Simulation summary

monoclinic Cs₂Hf(O₂)F₄ in C2 by r2SCAN+rVV10 => volume 20 A^3/atom
monoclinic RbCrVO₃F₃ in P2₁/m by r2SCAN+U => volume 14 A^3/atom
tetragonal MgAuSb in I4̄c2 by r2SCAN => volume 22 A^3/atom
GaGeAs in P41212 by r2SCANh => volume 23 A^3/atom
HfTa4Ru in P4mm by r2SCAN => volume 18 A^3/atom
orthorhombic Zr₂O₃S in Pca2₁ by r2SCAN => volume 13 A^3/atom
orthorhombic RbNiO₂ in Cmcm by PBEsol => volume 19 A^3/atom
tetragonal Zn₂AuGaTe₄ in I4̄2m by r2SCAN+rVV10 => volume 29 A^3/atom
orthorhombic silicon carbide in Pbca by r2SCAN => volume 11 A^3/atom [measured: SiC (R3m): volume 10.36 Å³/atom (diffraction)]
monoclinic SrCaSb₂S₄F₂ in P2₁ by r2SCAN+rVV10 => volume 22 A^3/atom
TlPb2LaSnSe5 in R3m by r2SCAN => volume 31 A^3/atom
rhombohedral VB₃ in R3̄m by r2SCAN => volume 8 A^3/atom
tetragonal tin monosulfide in P4₁2₁2 by r2SCAN+rVV10 => volume 24 A^3/atom [measured: SnS (Pnma): volume 24.54 Å³/atom (diffraction)]
rhombohedral InGe₂Te₄ in R3̄m by rVV10 => volume 30 A^3/atom
rhombohedral Bi₂FeGaO₆ in R3 by r2SCANh => volume 12 A^3/atom
triclinic CsBi(CO₃)₂ in P1̄ by rev-vdW-DF2 => volume 15 A^3/atom